First-principles data

## SbAsTe3 [R3c]
r²SCAN+rVV10 results
calculated band gap Eg of an isolated single layer: 1.82 eV

## monoclinic Na6Si2O7 [C2]
DFT-r2SCAN results
calculated density: 2.32 g/cm^3
E_compound − E_competing phases: 74 meV atom⁻¹
cohesive energy: 4.69 eV per atom

## orthorhombic HgSiS3 [F222]
DFT-PBE results
calculated direct gap Eg^dir: 2.51 eV

## orthorhombic EuTiO3 [Imma]
DFT-r2SCAN results
magnetic moment per atom: 0.0 Bohr magnetons per atom
observed: EuTiO3 (perovskite, slightly tetragonal at low temperature, I4/mcm): saturation moment per atom 1.346 μB (powder, SQUID magnetometry)

## Y3VBe2B12 [Pbam]
DFT-r2SCAN results
bulk modulus K: 189 GPa

## KTlPb2S3 [P-1]
r²SCAN+rVV10 results
volume: 30 Å³/atom

## orthorhombic BaY2O4 [Cmcm]
DFT-r2SCAN results
magnetic moment per atom: 0.0 Bohr magnetons per atom

## KTaS2 [P63/mmc]
DFT-r2SCAN results
E_f: -1.3 eV per atom

## orthorhombic RhPS [Pmn21]
DFT-r2SCAN results
volume: 16 Å³/atom

## orthorhombic CsEuNb2O7 [Pmm2]
DFT-r2SCAN results
bulk modulus K: 75 GPa

## orthorhombic MnPt3O6 [Cmmm]
DFT-PBEsol results
magnetic moment per atom: 0.0 Bohr magnetons per atom

## cubic Cs2TlRhF6 [Fm-3m]
DFT-r2SCAN results
volume: 20 Å³/atom

## Ba2SbTe [P21/m], no spin
DFT-r2SCAN results
E_f: -1.6 eV per atom

## monoclinic Hg5Br3Cl [Cm]
r²SCAN+D3 results
calculated density: 7.97 g/cm^3
E_compound − E_competing phases: 16 meV atom⁻¹

## tetragonal BeMn3O4 [I-42m]
r²SCAN+U results
calculated density: 4.39 g/cm^3
E_compound − E_competing phases: 58 meV atom⁻¹

## orthorhombic ZrO(CN2) [Imm2]
rev-vdW-DF2 results
exfoliation energy: 12.4 meV Å⁻²